We ran optB88-vdW on ZrRuNiMg [F-43m] (on the lattice of ZrRuNiIn) and found that its magnetization M is 0.00 μ_B/atom. When PbHg4Se2Te3 [I-4m2] is calculated with r2SCAN meta-GGA (remark: doubtful: the gap is so narrow that the bands may be inverted), the hole effective mass (harmonic mean over directions) is 0.095 mₑ. When NaAgAu2Se2 [C2/m] is calculated with DFT (PBEsol), the hole effective mass (harmonic mean over directions) is 0.494 mₑ, the polycrystalline shear modulus in the Voigt-Reuss-Hill approximation is 7.83 GPa, the E_Hill is 20.93 GPa, the Poisson's ratio (Voigt–Reuss–Hill average) is 0.336 and the isotropic aggregate V_P is 2.059 km/s. We ran HSE06 hybrid DFT on TiV2Ru [F-43m] (at 6 GPa) (remark: without LO-TO splitting) and found that its highest-frequency Γ mode without LO–TO splitting is 302 1/cm. When LaCoP [I41md] (-1.6% biaxial strain in the (001) plane) is calculated with r2SCAN meta-GGA, the a is 4.010 Å, the c is 13.79 Å, the ρ is 6.853 g/cm3, the mean nearest-neighbour distance is 2.534 Å, the shortest Co–X distance (X in the first shell) is 2.302 Å and the longest Co bond length in the first coordination shell is 2.318 Å. We ran GAM on HfTiS4 [Pmn21] (remark: doubtful: it includes the strain energy of another functional's geometry) and found that its formation energy from the elements is -0.89 eV atom⁻¹. We ran DFT (PBEsol) on AgSn2Bi3 [Cc] and found that its N(E) within ~0.4 eV of E_F is 0.234 states/eV per atom. When thallium bismuth sulfide [R-3m] is calculated with rev-vdW-DF2, the average volume per atom is 27.6 Å³ per atom. As measured, it has a volume of 26.59 Å³/atom (295 K, diffraction). We ran r2SCAN meta-GGA on Sc4PAsBi2 [P2/m] (at 1 GPa) and found that its lowest Γ-point phonon frequency excluding acoustic modes (imaginary reported as negative) is 72.19 1/cm. When 2H-tungsten diselenide (+1.5% shear strain between [11-20] and [0001]) is calculated with GFN1-xTB (tight binding) (remark: doubtful: it relaxed to a cell whose proportions differ from the given one's by over 8%; without LO-TO splitting), the highest-frequency Γ mode without LO–TO splitting is 311 1/cm. As measured, unstrained WSe2 (P63/mmc) has a highest zone-centre phonon of 310 cm⁻¹ (resonant Raman scattering). We ran HSE06 hybrid DFT on Ga2PAs [P2_1/m] and found that its calculated direct band gap is 1.129 eV. Experimentally, GaP0.5As0.5 (alloy, F-43m) has a smallest direct gap of 2.04 eV (polycrystal, 1e+17 carriers per cm³, 300 K, electroreflectance). When SrMg5Pd2 [Immm] is calculated with SevenNet-0 (machine-learned potential), the average volume per atom is 23.1 Å³ per atom.